DFT-r2SCAN run on SnRh5 (Cmmm, no. 65), V_Rh^{×} (site 3 of 3), 36-atom cell finished: average outward breathing displacement of the defect's nearest neighbours = -0.024 angstrom, displacement d_max of the most displaced host atom = 0.060 angstrom
HISS run on B19 MoRh (Pmma), (001) surface, 9.6 Å film finished: calculated band gap = 0.00 eV [measured: bulk MoRh (phase not stated): band gap 0 eV (a metal, no gap)]
DFT-PBEsol run on Sn4AuPd2 (C2/m, no. 12), (110) slab, 11.2 Å film finished: E_surf = 0.78 J m-2
r2SCAN+rVV10 run on Fe6IrGa (R-3m), neutral Fe-on-Ga antisite, 32-atom cell, from the pure elements finished: ΔEf = 0.03 eV
PET-MAD-S 1.6 (machine-learned potential) run on Cu2SeTe (I-42d, no. 122) finished: single-crystal elastic constant C44 = 16.97 GPa, highest Γ-point phonon frequency of the simulation cell = 234.1 cm⁻¹, isotropic Poisson ratio (VRH) = 0.415, longitudinal wave velocity of the polycrystalline aggregate = 3.800 km/s, transverse elastic wave velocity in the polycrystal = 1.446 km/s, Debye temperature (elastic) = 173.3 K
r2SCAN50 run on 4H-SiC (P63mc), Ni substituting for Si (site 1 of 2), 6.25% Ni (remark: doubtful) finished: calculated widest DOS gap near the Fermi level EF = 0.633 eV [measured: undoped SiC (4H, P63mc): band gap 3.26 eV (indirect)]
DFT-PBEsol run on AuYSi (P-62m, no. 189), (10-10) slab, 12.0 Å film finished: E_surf = 1.69 J m-2
HSE06+D3 run on ZrS2 (R-3m, no. 166), nanosheet, 1 layer finished: IP = 7.08 eV [measured: ZrS2 (P-3m1): ionisation energy 6.9 eV (single crystal, (001) face, photoemission threshold)]
DFT-HSE06 run on 2H delafossite AlCuO2, Ag_Al, 1 in 8 (remark: doubtful: the run may have ended in a false, metastable or unconverged electronic or spin state) finished: calculated widest DOS gap near the Fermi level EF = 2.223 eV, calculated E_LUMO − E_HOMO = 0.000 eV, total spin magnetic moment of the cell = 0.500 μB, largest single-site spin moment (m_max) = 0.209 μB
HISS run on Al2CuNi2Ti (Amm2, no. 38), (010) slab, 6.3 Å film finished: calculated band gap = 0.00 eV
DFT-r2SCAN run on NbS (P3m1, no. 156) finished: DOS within ~0.4 eV of EF = 0.571 states/eV per atom
DFT-PBEsol run on PtAg3, (11-20) film, about 8 Å thick ({110} on the underlying cubic axes), with Mg for the outermost Ag (remark: doubtful) finished: DOS within ~0.2 eV of EF = 0.437 states/eV per atom
DFT-r2SCAN run on HfSc2P2 (P4/mbm, no. 127), (100) slab, 13.8 Å film finished: work function Φ = 3.91 eV
DFT-HSE06 run on SnPt3 (P63/mmc, no. 194), (0001) slab, 4.6 Å film finished: DOS within ~0.2 eV of EF = 0.871 states/eV per atom
DFT-r2SCAN run on Zn3CdO4 (Pm, no. 6), V_Zn^{×} (site 1 of 6), 32-atom cell, from the pure elements finished: ΔEf = 6.20 eV
DFT-HSE06 run on Sn3CdTe4 (P4/mmm, no. 123) (remark: doubtful) finished: DOS within ~0.4 eV of EF = 0.114 states/eV per atom
DFT-PBEsol run on VCrRbCl6, (11-20)-oriented slab, about 9 Å thick finished: conduction band minimum below the vacuum level = 4.78 eV
DFT-PBEsol run on AlCr5 (P4/mmm, no. 123) (remark: doubtful; without LO-TO splitting) finished: top zone-centre optical mode = 362 cm⁻¹
DFT-PBEsol run on V2NiS4 (C2/m, no. 12) finished: formation energy = -0.94 eV per atom
DFT-r2SCAN run on AlRh5Mg2B2 (P4/mbm, no. 127), Ni_Rh (4-fold site), 5% Ni finished: a = 9.295 angstrom, c-axis lattice parameter = 2.907 angstrom, average nearest-neighbor distance at the 4-coordinate dopant site = 2.171 angstrom, change in average atomic volume = -0.644 %
HSEsol run on CdRb2O2 (Pbcn, no. 60), (001) slab, 9.4 Å film finished: calculated Eg^dir = 2.441 eV
HISS run on LiK5Sb2 (R-3m, no. 166), (11-20) slab, 11.9 Å film finished: conduction band minimum below the vacuum level = 2.16 eV
SevenNet-l3i5 (machine-learned potential) run on Ga4CuPt (P4/mmm, no. 123) finished: average volume per atom = 17.4 Å³ per atom
DFT-r2SCAN run on AlCu2Pt (I-4m2, no. 119), (100) slab, 5.6 Å film (remark: doubtful) finished: work function Φ = 4.69 eV
r2SCAN+D3(BJ)-ATM run on GaBiO3 (Cm, no. 8), V_Bi^{×}, 30-atom cell finished: calculated widest DOS gap near the Fermi level EF = 2.706 eV, calculated E_LUMO − E_HOMO = 0.375 eV
DFT-PBEsol run on Fr5Br4I (Immm) (remark: doubtful) finished: mh* (harmonic average over directions) = 1.126 mₑ
vdW-DF-cx run on Ta2Sn3Se10 (P-1), neutral Se vacancy (site 2 of 5), 30-atom cell (remark: doubtful: the average over energy may be far from the value at the Fermi level itself, and can even change the other way) finished: DOS within ~0.4 eV of EF = 0.234 states/eV per atom
DFT-r2SCAN run on Al3Ga3P5As (P2, no. 3), Zn_Al (next to 1 As and 3 P), 1 in 6 finished: energy of substitution = 1.52 eV
SOGGA run on Ru2YCP (Cmcm, no. 63) finished: DOS within ~0.2 eV of EF = 0.329 states/eV per atom
DFT-PBEsol run on ZnCuLuAs2 (P3m1, no. 156), (11-20) slab, 6.0 Å film finished: E_surf = 1.02 J m-2
DFT-HSE06 run on CrRbSe2 (R3m, no. 160) finished: calculated widest DOS gap near the Fermi level EF = 1.615 eV, calculated E_LUMO − E_HOMO = 1.615 eV, largest single-site spin moment (m_max) = 3.227 μB
PBEsol+D3(BJ) run on AlIn5As3Sb3 (Amm2, no. 38), V_In^{×} (5-fold site), 24-atom cell finished: DOS within ~0.4 eV of EF = 0.383 states/eV per atom